half-Heusler TaIrGe / RS-DDH / computed minimum vertical band gap: 2.016 eV
K2Li4BiSb [Pmm2] / GLLB-SC / computed minimum vertical band gap: 1.772 eV
Al3 As1 Ga1 Sb3 [R3m, No. 160], -3% [1-100] uniaxial strain / r2SCAN / computed minimum vertical band gap: 0.507 eV
B1 N1 [P-6m2, No. 187], +1% [0001] uniaxial strain / HSE06 / computed minimum vertical band gap: 5.848 eV [observed: B1 N1 (hexagonal (h-B1 N1), P63/mmc): smallest direct gap = 6.4 eV (film, 300 K, photocurrent spectroscopy)]
Ba1 Cu2 O2 [I4_1/amd, No. 141] / r2SCAN / computed minimum vertical band gap: 1.576 eV
pyroxene-type BiGaO3, +0.75% equibiaxial strain in (010) / r2SCAN+D4 / computed minimum vertical band gap: 2.420 eV
In1 K2 O4 Y1 [P2/m, No. 10] / r2SCAN / computed minimum vertical band gap: 3.317 eV
Ag1 Cl4 In1 [I-4, No. 82], at the lattice parameters of NaInCl4 / r2SCAN / computed minimum vertical band gap: 2.642 eV
Rb4BeAs2 [R-3m] / DD-PBE0+SOC / computed minimum vertical band gap: 1.975 eV
Sn4SSeTe2 [R3m], +1.2% biaxial strain in the (11-20) plane / r2SCAN / computed minimum vertical band gap: 0.328 eV
ordered RbCl0.2I0.8 [Immm, No. 71] / MGGAC / computed minimum vertical band gap: 5.351 eV
La1 Se2 [Immm, No. 71], +0.75% equibiaxial strain in (010) / HSE06 / computed minimum vertical band gap: 2.045 eV / strain energy: 0.850 meV atom⁻¹ / mean in-plane stress (negative in compression): 0.607 GPa
As2 Ca2 Cs1 Rb1 [P4mm, No. 99] / HISS+SOC / computed minimum vertical band gap: 2.440 eV
Se1 Te2 [P6_3mc, No. 186], +1% [1-100] uniaxial strain / GW (G0W0@r2SCAN) / computed minimum vertical band gap: 0.783 eV
I1 K1 O6 Sr2 [R-3, No. 148], +0.75% equibiaxial strain in (11-20) / r2SCAN / computed minimum vertical band gap: 3.881 eV
ordered Ba0.75Ca0.25Te [Cmmm, No. 65], -2% equibiaxial strain in (001) / LDA / computed minimum vertical band gap: 1.112 eV
Cu1 Se3 Sr1 Y1 [P2_1/m, No. 11], at the lattice parameters of SrCuBiSe3 / r2SCAN / computed minimum vertical band gap: 0.932 eV
Cd4 Se1 Sn1 Te4 [R3m, No. 160] / r2SCAN50 / computed minimum vertical band gap: 3.085 eV
ordered WS1.25Se0.75 [P3m1, No. 156], at a pressure of 1.5 GPa / HISS+SOC / computed minimum vertical band gap: 0.765 eV
Cl4 Mg1 Na1 Rb1 [I4mm, No. 107] / PBEsol / computed minimum vertical band gap: 4.721 eV
Sr1 Te3 [P4/mbm, No. 127] / GW (G0W0@HSE06) (remark: doubtful: the cell's symmetry or starting geometry may have kept it from a lower structure) / computed minimum vertical band gap: 1.697 eV
Mg1 Pb1 S4 Sn1 Zn1 [P2/m, No. 10] / SCAN0 / computed minimum vertical band gap: 1.552 eV
Mg3 O8 V2 [R-3m, No. 166] / PBEsol / computed minimum vertical band gap: 3.378 eV [observed: Mg3 O8 V2 (Cmce): optical gap = 3.85 eV (fundamental absorption boundary, optical absorption)]
In2 O3 [Pbcn, No. 60], +1.5% equibiaxial strain in (001) / PBE0 / computed minimum vertical band gap: 3.104 eV [observed: unstrained In2 O3 (Ia-3): optical gap = 3.7 eV]